Computed values

PET-OMAD-S (machine-learned potential) predicts that LiI in Fm-3m has a volume of 26 Å³ per atom. In the lab, it shows a volume of 27.00 Å³/atom (diffraction).
MACE-MPA-0 (machine-learned potential) predicts that cubic AgW in Pm-3m (at 2 GPa) has a volume of 17 Å³ per atom.
GGA-PBE gives monoclinic GeN<sub>8</sub>Si<sub>5</sub> in Pm a compression modulus of 223 GPa.
LDA+U gives cubic manganese dioxide (MnO<sub>2</sub>) in Fd-3m (-2.25% biaxial strain in the (001) plane) a magnetic moment per atom of 1.0 μB per atom.
GGA-PBEsol gives ThCr2Si2-type As<sub>2</sub>BaNi<sub>2</sub> a D(E) averaged from about 0.2 eV below to about 0.2 eV above E<sub>F</sub> of 0.752 states/eV per atom.
r²SCAN predicts that In2GaAlO6 in Cm (remark: doubtful: two programs disagree under PBEsol) has a hole effective mass m<sub>h</sub>* harmonically averaged over directions of 2.368 m_0.
HSEsol predicts that rhombohedral F<sub>3</sub>Li<sub>2</sub> in R-3c has a calculated electronic band gap of 0.0 eV.
r²SCAN predicts that rhombohedral N<sub>3</sub>TaW<sub>2</sub> in R32 has a mass per unit volume of 15.67 g/cc, a mean NN distance of 2.202 Å, a unit cell dimension a of 5.008 Å, a c of 8.644 Å and a ⟨d⟩ from the W site to its 6 NNs of 2.205 Å.
PBE0 predicts that tetragonal Al<sub>2</sub>GaSb<sub>3</sub> in I-4m2 (+1% uniaxial strain along [001], other dimensions held) has a calculated direct band gap of 2.073 eV.
r²SCAN+rVV10 gives tetragonal HfO<sub>6</sub>Pb<sub>2</sub>Ti in P4/mmm a volume of 13 Å³ per atom.
SevenNet-l3i5 (machine-learned potential) predicts that rhombohedral AsGaInSb in R3m has a formation energy of -0.1 eV per atom.
GGA-PBEsol gives W2NbGeSi5 in I4mm a calculated electronic band gap of 0.0 eV.
GGA-PBE predicts that L12 Pt<sub>3</sub>Sn in Pm-3m has a volume of 17 Å³ per atom. In the lab, Pt3Sn (Pm-3m) shows a volume of 16.00 Å³/atom (diffraction).
DFT-LDA predicts that tetragonal molybdenum monoarsenide (MoAs) in I4<sub>1</sub>md has a D(E) averaged from about 0.2 eV below to about 0.2 eV above E<sub>F</sub> of 0.696 states/eV per atom and a mean Fermi velocity ⟨v<sub>F</sub>⟩ of 3.498 10⁵ m/s.
HSE predicts that HfTi3O8 in C222 (+0.75% uniaxial strain along [100]) has a calculated direct band gap of 3.746 eV.
GGA-PBE gives WC-type niobium nitride (at 5 GPa) a D(E) averaged from about 0.2 eV below to about 0.2 eV above E<sub>F</sub> of 0.114 states/eV per atom.
r²SCAN gives hexagonal Ga<sub>2</sub>Nb in P6<sub>2</sub>22 a D(E) averaged from about 0.2 eV below to about 0.2 eV above E<sub>F</sub> of 0.608 states/eV per atom.
GGA-PBEsol predicts that ScBN2 in R3m has a hole effective mass m<sub>h</sub>* harmonically averaged over directions of 2.596 m_0.
EAM (force field) predicts that B2 AlNi in Pm-3m (remark: without LO-TO splitting) has a maximum zone-center phonon frequency (no LO-TO splitting) of 323 cm⁻¹.
PBE0 gives orthorhombic titanium orthosilicate (TiSiO<sub>4</sub>) in Cmmm (-1% uniaxial strain along [001]) a calculated electronic band gap of 3.4 eV.
rSCAN predicts that rhombohedral AuCrO<sub>2</sub> in R-3m (remark: not the ground state) has a magnetic moment per atom of 0.8 μB per atom.
MACE-MPA-0 (machine-learned potential) predicts that orthorhombic lanthanum dialuminide (LaAl<sub>2</sub>) in Cmmm has a volume of 23 Å³ per atom.
GGA-PBE predicts that cubic Cd<sub>3</sub>MgO<sub>4</sub> in Pm-3m has a mass per unit volume of 6.840 g/cc, a mean NN distance of 2.346 Å, a unit cell dimension a of 4.692 Å and a ⟨d⟩ from the Mg site to its 6 NNs of 2.346 Å.
GGA-PBEsol gives tetragonal ordered Ba₀.₅Ca₀.₅TiO₃ in P4/mmm (under 12 GPa) a calculated electronic band gap of 1.9 eV.